Simulation summary

| Compound | Space group | System | expt. | Method | BSE refractive index at 589 nm |
|---|---|---|---|---|---|
| Al4ZrGeO10 | Amm2 | - | - | HSE06+BSE | 1.913 |
| magnesium zinc sulfide MgZnS$_{2}$ | #26 | - | - | HSE06+BSE | 2.404 |
| antimonyl bromide (SbOBr) | #129 | - | - | HSE06+BSE | 2.882 |
| potassium ytterbium bromide KYbBr$_{3}$ | #221 | +1.5% biaxial strain in the (111) plane, other dimensions held | - | HSE06+BSE | 1.868 |
| davemaoite (monocalcium silicate) | #221 | at 3 GPa | CaSiO3 (wollastonite, P-1) at ambient pressure: refractive index 1.61 (average index) | HSE06+BSE | 1.944 |
| strontium metasilicate (SrSiO$_{3}$) | #221 | -1.5% biaxial strain in the (001) plane | unstrained SrSiO3 (monoclinic): refractive index 1.599 (at 589 nm, smaller of two listed indices) | HSE06+BSE | 1.973 |
| CaAl2S4 | I422 | +1.6% uniaxial strain along [100] | - | G0W0+BSE | 2.325 |
| SiN2 | Pa-3 | -1.2% uniaxial strain along [001] | - | HSE06+BSE | 2.329 |
| TaSn$_{2}$Sc$_{3}$Ca$_{3}$O$_{14}$ | #150 | - | - | HSE06+BSE | 2.030 |
| HgF | I4/mmm | at 1 GPa | - | G0W0+BSE | 2.226 |
| AlYGeO$_{5}$ | #55 | - | - | HSE06+BSE | 1.959 |
| beta-plumbous oxide | - | -0.8% uniaxial strain along [001] | unstrained PbO (Pbcm): refractive index 2.61 (mineral optics) | HSE06+BSE | 2.843 |